crystal  space group  case  method  remark  result  experiment
Ag10AuPt  Cm  under uniaxial strain of +1.6% in the [010] direction  EAM (force field)  -  strain energy 2.025 meV/atom; σ (uniaxial, tension positive) 2.402 GPa  -
Sn3S  Pmm2  +3% biaxial strain in the (001) plane  MVS  -  calculated band gap 0.00 eV  -
C2Cl16Si6  P-1  external pressure of 4.5 GPa  DD-RSH-CAM  -  calculated band gap 7.25 eV  -
Cr2YSi2  I4/mmm  -  PET-OMat-S (machine-learned potential)  -  formation energy -0.46 eV per atom  -
Ni2PdCuMn2  P4/mmm  external pressure of 4 GPa  r²SCAN  -  unit cell dimension a 2.950 Å; c lattice constant 8.551 Å; density 8.862 g/cm³; mean nearest-neighbour (NN) spacing 2.497 Å; mean distance between the copper site and the 12 closest atoms 2.567 Å  -
C8H26Al2N4  P-1  external pressure of 3 GPa  vdW-DF  -  mh* (harmonic average over directions) 3.123 m_e  -
Al2Cu2PtIr  Fmm2  -  TM  doubtful: it includes the strain energy of another functional's geometry  formation energy -0.09 eV per atom  -
Al4Mo3  I4/mmm  in the Fe3Al4 lattice  PBEsol  -  N(E) within ~0.2 eV of EF 0.643 states/eV per atom; G_Hill 115.0 GPa; VRH Young's modulus 309.9 GPa; c11 404.3 GPa; c12 342.1 GPa; c13 271.8 GPa  -
CrTe2  Pnnm  biaxial ε∥ = -0.5%, (001) plane  PBEsol  not the ground state  magnetic moment per atom 0.00 μB/atom  unstrained CrTe2 (P-3m1): saturation moment per atom 0.7 μB (magnetisation)
C8H6S2  P21/c  -  optB88-vdW  doubtful  mh* (harmonic average over directions) 5.020 m_e  -
Sn4SSeTe2  Cmmm  -  revTPSS  -  formation energy -0.34 eV per atom  -
ordered Zr0.5Ti0.5Se2  P2/m  uniaxial [010] strain of -3%, laterally clamped  r2SCAN+D3(BJ)  -  calculated band gap 0.00 eV  -